Computed values

crystal	space group	functional	result	experiment
ordered Cd0.5Zn0.5Se	#122	HSE06 hybrid DFT	calculated Eg (direct) 1.91 eV; calculated band gap including spin-orbit coupling 1.78 eV	Cd0.5Zn0.5Se (alloy, F-43m): band gap 2.1 eV (experimental value quoted from Adachi's 2009 compilation)
Rh2O3	#167	HSEsol	calculated Eg (direct) 2.73 eV; ρ_calc 8.30 g/cm3; decomposition energy ΔEd (compound minus competing phases) -147 meV/atom	density 8.2 g/cm³ (hexagonal, 298 K); Rh2O3 (III, Pbca): band gap 1.2 eV